Computed values

[OFR2] tetragonal BaMg2Ge2 [#139]: cell volume per atom = 24.1 A^3/atom [experimental value: volume 24.71 Å³/atom (diffraction)]
[PET-MAD-S 1.6 (machine-learned potential)] orthorhombic Ag5Si [#38], uniaxially strained by +1% along [100]: energy difference ΔE with respect to the unstrained lattice = 0.610 meV per atom, σ (uniaxial, tension positive) = 1.128 GPa